Computed values

Within DFT-PBEsol, Y2CoPdC (space group P4/mmm, #123) (biaxial ε∥ = +2%, (001) plane) is found to have a calculated E_gap of 0.00 eV.
SrTl2MoWO8 (space group R3m, #160) was studied in r2SCAN50, where its calculated E_gap equals 7.41 eV.
Within DFT-PBEsol, Ti2Co3Al (space group R-3m) is found to have a calculated E_gap of 0.00 eV.
Within HISS, Ti2Co3Ge (space group P63/mmc, #194) is found to have a calculated E_gap of 0.00 eV.
BaZnSb2 (space group P4/nmm, #129) (biaxial ε∥ = +1.6%, (001) plane) was studied in HSE12s, where its calculated E_gap equals 0.00 eV.
CdAlNO (space group Pmc21, #26) (using the ZnAlNO cell parameters) was studied in hybrid DFT (HSE06), where its calculated E_gap equals 2.54 eV.
Pb2CdBr6 (space group P-31m, #162) (-1% uniaxial deformation along [11-20]) was studied in DSH, where its calculated E_gap equals 4.39 eV.
Within rVV10, C10H4As2S2 (space group P21/c, #14) is found to have a calculated E_gap of 0.00 eV.
Within hybrid DFT (HSE06), Ni2CuAl5 (space group Imm2, #44) (using the Ni2AgAl5 cell parameters) is found to have a calculated E_gap of 0.00 eV.
Cu6SiO8 (space group F-43m, #216) was studied in DFT (r2SCAN), where its calculated E_gap equals 0.19 eV.
Within evGW0@r2SCAN, AsS (space group C2/c) (at 1.5 GPa) is found to have a calculated E_gap of 2.00 eV. Experimentally, AsS (α-realgar, P21/c) at ambient pressure has a band gap of 2.4 eV.
TaNbN2 (space group Pc, #7) was studied in LMBJ, where its calculated E_gap equals 0.67 eV.
C24H18N6 (space group P-1, #2) (external pressure of 1.5 GPa) was studied in HSEsol, where its calculated E_gap equals 0.48 eV.
Hg4CdSe2Te3 (space group R3m, #160) (using the Hg4ZnSe2Te3 cell parameters) was studied in GAM, where its calculated E_gap equals 0.00 eV.
Within hybrid DFT (HSE06), Ca2Pt6Si (space group C2/m, #12) is found to have a calculated E_gap of 0.00 eV.
Ti2ZnGa3 (space group Cmmm, #65) (-1% uniaxial deformation along [100]) was studied in hybrid DFT (HSE06), where its calculated E_gap equals 0.00 eV.
Within PBEsol+DMFT, InSnCrCl6 (space group P3, #143) (+3% shear deformation between [1-100] and [11-20]) is found to have a calculated E_gap of 1.57 eV.
BeZn3S2Se2 (space group R3m, #160) was studied in TPSSh, where its calculated E_gap equals 2.78 eV.
InAl7P2As6 (space group Pm, #6) was studied in SCAN0, where its calculated E_gap equals 2.97 eV.
K2ZrTiO6 (space group Cm, #8) (+0.8% uniaxial deformation along [100]) was studied in hybrid DFT (HSE06), where its calculated E_gap equals 3.84 eV.
Within hybrid DFT (HSE06), LuSeH (space group P-6m2, #187) is found to have a calculated E_gap of 2.18 eV.
Cd2Hg2SeTe3 (space group Amm2, #38) was studied in r2SCANh, where its calculated E_gap equals 0.49 eV.
Within hybrid DFT (HSE06), Mg3Zn3S4Se2 (space group P3m1) (+2% uniaxial strain along [1-100], other dimensions held) is found to have a calculated E_gap of 2.96 eV.
CaLa2O4 (space group Fd-3m) was studied in PBEsol+D3, where its calculated E_gap equals 3.79 eV.
LiFeBr2I2 (space group C2, #5) (biaxial ε∥ = +0.75%, (001) plane) was studied in HSEsol, where its calculated E_gap equals 2.61 eV.
Sn2PbCdS4 (space group Cmmm, #65) was studied in DFT-PBEsol, where its calculated E_gap equals 0.00 eV.
Ti3TaAl2N2 (space group P-3m1, #164) (-1.5% uniaxial deformation along [11-20]) was studied in rSCAN, where its calculated E_gap equals 0.00 eV.
Within HSE06+D3(BJ), C10H4Bi2S2 (space group P21/c) is found to have a calculated E_gap of 0.00 eV.
CaO (biaxial ε∥ = -2.4%, (110) plane) was studied in hybrid DFT (HSE06), where its calculated E_gap equals 5.20 eV. In experiments on unstrained CaO (Fm-3m), the band gap is 7.0 eV.
Within hybrid DFT (HSE06), TiNiAl2 (space group P4/mmm, #123) is found to have a calculated E_gap of 0.00 eV.
Within hybrid DFT (HSE06), Rb2K2Pb2SnSi (space group Amm2, #38) is found to have a calculated E_gap of 0.00 eV.
AuZn2Pb (space group P4/mmm, #123) was studied in SCAN, where its calculated E_gap equals 0.00 eV.